Calculated properties

According to PBE, 3C-SiC [F-43m] (+3% biaxial strain in the (110) plane) has a hole mass (harmonic mean over directions) of 0.501 m_e. In the lab, unstrained SiC (3C, F-43m) shows a hole mass of 0.45 m_e.

According to HSE06, tetragonal PdO [P42/mmc] has a calculated smallest direct gap of 0.898 eV. When PdO (P42/mmc) is measured, the optical gap is 0.6 eV (298 K, diffuse reflectance).

According to PBE, AlInNSb [P3m1, #156] has a formation energy of 0.03 eV/atom.

At the PBEsol level, BGaP2 [P-4m2, #115] shows an elastic Debye temperature of 618.5 K.

At the r2SCAN+rVV10 level, wurtzite CdSe [P63mc] shows a calculated smallest direct gap of 1.091 eV. When it is measured, the band gap is 1.74 eV (300 K).

According to PBEsol, Pt [Fm-3m, #225] (under 6 GPa pressure) has a resistivity at 300 K of 7.4 μΩ cm. Measurements on Pt (Fm-3m) at ambient pressure find a resistivity of 10.6 μΩ cm (bulk).

According to r²SCAN, In2AsN [P-4m2] has a volume of 21.4 Å³/atom.

According to PBEsol, Nb3W [P4/mmm, #123] (remark: without LO-TO splitting) has a highest zone-center phonon of 240 cm-1.

According to PET-MAD-S 1.6 (machine-learned potential), wurtzite ZnO (+0.5% (0001) biaxial strain) has a volume of 11.9 Å³/atom. Experimentally, unstrained ZnO (P63mc) has a volume of 11.90 Å³/atom (293 K, diffraction).

At the PBEsol level, half-Heusler NiMgSb [F-43m, #216] shows a lattice constant a of 6.012 Å, a density of 6.260 g/cm³, a mean distance to the nearest neighbour of 2.603 Å and a mean distance from Ni to its 8 nearest neighbours of 2.603 Å. As measured, it has a = 6.048 Å (cubic fluorite-like).

At the PBEsol level, PdCdF6 [R-3, #148] (remark: without LO-TO splitting) shows a highest zone-center phonon of 575 cm-1.

At the r²SCAN level, AlB2-type ZrB2 (under 5 GPa pressure) shows a resistivity from phonons at 300 K (in the basal plane) of 4.492 μΩ cm, a resistivity from phonons at 300 K (along c) of 5.508 μΩ cm, an electron-phonon coupling constant λ of 0.123 and an electrons' mean free path at 300 K of 50.52 nm. Measurements on ZrB2 (P6/mmm) at ambient pressure find a resistivity of 9.2 μΩ cm (298 K).

At the MACE-MPA-0 (machine-learned potential) level, TiSiC2 [R3m] shows an elastic constant C44 of 57.37 GPa, a Poisson's ratio (Hill average) of 0.333, a longitudinal speed of sound in a polycrystal of 8.214 km/s, a transverse speed of sound in a polycrystal of 4.106 km/s and an elastic Debye temperature of 602.7 K.

According to PET-OMAD-S (machine-learned potential), 4H-Ge has a shear modulus (Hill average) of 40.67 GPa, a Young's modulus (Hill average) of 100.2 GPa, an elastic constant C11 of 119.0 GPa, an elastic constant C12 of 37.38 GPa, an elastic constant C13 of 29.36 GPa and an elastic constant C33 of 131.1 GPa. Experimentally, Ge (Fd-3m) has a shear modulus of 54.8 GPa and a Young's modulus of 131.6 GPa (isotropic aggregate from single-crystal elastic constants).

According to PBEsol, Al2Ti [Cmcm, #63] (remark: without LO-TO splitting) has a highest zone-center phonon of 345 cm-1.

According to MACE-MPA-0 (machine-learned potential), Be [P63/mmc, #194] (-1.5% (10-10) biaxial strain) has an energy relative to the unstrained cell of 4.351 meV/atom and a mean in-plane stress, positive in tension of -6.215 GPa.